Compound & Space group & Case & measured & Method & Remark & Theoretical band gap [eV] \\
\hline
GeBiSb₃S₇ & P3m1, no. 156 & - & - & LDA (VWN) & - & 0.36 \\
SnGeO4 & P2/c & +2% biaxial strain in the (001) plane & - & HSE06@PBE & - & 2.57 \\
Sn₄S₂SeTe & Pmm2, no. 25 & - & - & HSE06@PBE & doubtful: the step to a band edge, which was taken from another method's bands, may not hold here & 0.52 \\
rock-salt HfC & Fm-3m & - & - & optB86b-vdW & - & 0.00 \\
ordered NiGe₀.₅Si₀.₅ & P2₁, no. 4 & - & - & LDA & - & 0.00 \\
CdCuS₂ & P3m1, no. 156 & - & - & PBEsol & - & 0.00 \\
RuAl₂ & I4/mmm, no. 139 & - & RuAl2 (Fddd): band gap = 0.3 eV (polycrystal, 95% dense, Arrhenius fit of resistivity above 500 K) & PBE+SOC & - & 0.00 \\
bcc Ta & - & under biaxial strain of +3% in the (110) plane & unstrained Ta (Im-3m): band gap = 0 eV (a metal, no gap) & TPSS & - & 0.00 \\
Cd₃S₂Se & P3m1, no. 156 & - & - & r²SCAN & - & 1.18 \\
In2AlNSb2 & I-4m2 & - & - & PBE & - & 0.00 \\
ordered CdS₀.₅Se₀.₅ & R3m, no. 160 & external pressure of 3 GPa & - & HSE06@PBE & - & 1.52 \\
ferruccite (NaBF₄) & - & under biaxial strain of -0.5% in the (100) plane & - & PBEsol & - & 8.04 \\
Fe₄Ni & Fmmm, no. 69 & under biaxial strain of +2% in the (001) plane & - & r²SCAN & - & 0.00 \\
ordered Ga₀.₈Al₀.₂P & Imm2, no. 44 & under biaxial strain of -1% in the (010) plane & - & HSE06@PBE & - & 2.19 \\
ordered Si₀.₅Ge₀.₅ & Pmma, no. 51 & external pressure of 6 GPa & Si0.5Ge0.5 (alloy, amorphous): optical gap = 1.45 eV (film, hydrogenated a-Si,Ge:H, about 50 at.% Ge, glow discharge, Tauc plot) & GW (G₀W₀@PBEsol) & - & 0.71 \\
SnPbSeTe & R3m, no. 160 & -3.6% strain applied along the [0001] axis & - & revTPSS & - & 0.00 \\
PbTiO₃ & R3m, no. 160 & in the unit cell of BaTiO₃ & - & HSE06 & - & 3.91 \\
Mo₅B₆ & Cmmm, no. 65 & under biaxial strain of +3% in the (001) plane & - & PBE & - & 0.00 \\
Ta₃VSe₁₀ & Pmm2, no. 25 & - & - & PBE & - & 0.00 \\
SnSi₂O₆ & C2, no. 5 & - & - & PBE & - & 3.27 \\
cubic CsPbBr3 & Pm-3m & +4.5% shear strain between [110] and [001] & - & HSE06@PBE & - & 1.91 \\
InGa2P2As & P3m1 & at 2 GPa & - & GW (G₀W₀@PBE) & - & 0.78 \\
TaMoS₂Se₂ & P6̄m2, no. 187 & under biaxial strain of -3% in the (0001) plane & - & PBE+D3(BJ) & - & 0.00 \\
GeVCSn & P3m1 & - & - & r2SCAN+rVV10 & not the ground state & 0.00 \\
Mn2Sb2Te5 & P-3m1 & +1.5% shear strain between [1-100] and [0001] & - & r²SCAN & - & 0.00 \\
ordered Ge₀.₂₅Si₀.₇₅ & Pm, no. 6 & - & - & HSE06 & - & 1.12 \\
TiMoGe₂Si₂ & C2, no. 5 & under biaxial strain of +2.4% in the (100) plane, other dimensions fixed & - & PBEsol & - & 0.00 \\
ReSeTe & P3̄m1, no. 164 & - & - & HSE03 & - & 0.00 \\
IrPtGeSi & Pmn2₁, no. 31 & - & - & r²SCAN & - & 0.00 \\
CdI2-type HfS₂ & - & - & band gap = 1.96 eV (1T octahedral layered) & GW (G₀W₀@LDA) & - & 1.85 \\
Cs₂Pb₂Br₃Cl₃ & R3̄m, no. 166 & under biaxial strain of +1% in the (0001) plane & unstrained CsPbBr1.5Cl1.5 (alloy, Pnma): band gap = 2.6 eV (diffuse reflectance) & HSE06@PBE & - & 2.22 \\
Cu₂InGaSe₄ & I4̄, no. 82 & - & - & PBEsol & - & 0.00 \\